| Formula | Space group | System | Functional | Result | observed |
|---|---|---|---|---|---|
| Ba2FeO4 | P2_1/c | u: 10.0, double counting: following, kelvin: 600 | PBEsol+DMFT at 600 K with U = 10 eV | magnetic ions' share of the states at the poorer edge of the gap by DMFT, taken as 0 if there is no gap or a wide band sets it 40 % | - |
| NiBe2 | I4/mmm | - | DFT-PBE | magnetic moment 0.00 μB per atom | - |
| LiRuGa2 | Fm-3m | - | DFT-PBE | magnetic moment 0.00 μB per atom | - |
| EuCd2P2 | P-3m1 | - | DFT-r2SCAN | computed band gap 0.00 eV | band gap = 1.23 eV (4 K, infrared transmission edge) |
| PtS | P42/m | - | r²SCAN+rVV10 | magnetic moment 0.00 μB per atom | - |
| ReP2O7 | P2_1 | - | DFT-r2SCAN | magnetic moment 0.00 μB per atom | - |
| Si9O16(OH)4 | I-4 | - | DFT-r2SCAN | electronic permittivity by r2SCAN 2.14 | - |
| LuMgSn | I4/mmm | - | DFT-r2SCAN | shear modulus 42 GPa; Young's modulus 104 GPa | - |
| Cu3TeS3Br | R3m | - | r²SCAN+rVV10 | magnetic moment 0.00 μB per atom | - |
| LaCoC | P63/mmc | - | DFT-r2SCAN | density 5.54 g/cm³; energy above competing phases 103 meV/atom; cohesive energy 5.54 eV/atom | - |
| Y2Sn5 | Pmmn | - | DFT-r2SCAN | density 6.90 g/cm³; energy above competing phases -1 meV/atom; cohesive energy 4.05 eV/atom; states at Fermi level 0.38 per eV per atom | - |
| RbNaLi3Br5 | P2_1 | - | DFT-r2SCAN | formation energy -1.76 eV per atom | - |